According to AM05, InSnSb2 in No. 166 (remark: doubtful) has a density of states within about 0.2 eV of the Fermi level of 0.518 states/eV per atom.
According to r2SCAN+D3(BJ), SAt in P-1 (on the lattice of SeAt) has a mean distance to the nearest neighbour of 2.434 Å and a mean distance from the S site to its first shell of neighbours of 2.063 Å.
At the LDA level, InSbSe3 in No. 36 shows an energy of formation of -0.36 eV per atom.
At the TASK level, In3GaAs4 in P-4m2 shows a calculated band gap of 0.70 eV. In the lab, In3GaAs4 (alloy, F-43m) shows a band gap of 0.57 eV (13 K, photoluminescence).
According to GGA-PBEsol, Zr5Co in No. 123 (sheared by +4.5% between the [100] and [001] axes) has a density of states within about 0.2 eV of the Fermi level of 1.086 states/eV per atom, an energy relative to the unstrained cell of 6.023 meV/atom and a shear stress of 2.157 GPa.
According to BLYP, Ag2TlBiCl6 in No. 146 has a mean electronic relative permittivity of 4.211, a long-wavelength refractive index (mean over directions) of 2.052 and a birefringence (extraordinary less ordinary index) of -0.035.
At the HSE06 level, Sr2CoZnO2Se2 in No. 156 (remark: not the ground state) shows a volume of 20.7 Å³ per atom.
According to mBJ, Hf3ZrO8 in P2/m has a hole mass (harmonic mean over directions) of 2.215 m_e.
At the GGA-PBEsol level, Ag3SO4F in No. 215 ([110] axis strained by -3%, remaining dimensions unchanged) (remark: without LO-TO splitting) shows a top optical phonon of 1045 cm⁻¹.
At the MACE-MPA-0 (machine-learned potential) level, CaAl2TiO6 in R3 shows a bulk modulus of 173 GPa.
At the MEAM (force field) level, B2 TiCo (remark: without LO-TO splitting) shows a top optical phonon of 307 cm⁻¹.
According to r2SCAN+D3(BJ)-ATM, Y2Pd2O5 in No. 84 has an energy of formation of -2.45 eV per atom.
According to r2SCANh, Al2NP in No. 156 (+0.5% biaxial strain parallel to (0001)) has a calculated smallest direct gap of 0.801 eV.
At the HSE06 level, Ta3V2CN4 in No. 187 shows a calculated band gap of 0.00 eV.
According to LDA, TlMgGaCl6 in No. 149 has a volume of 25.4 Å³ per atom.
At the SevenNet-l3i5 (machine-learned potential) level, Rb2NaInBr4 in No. 10 shows an energy of formation of -1.50 eV per atom.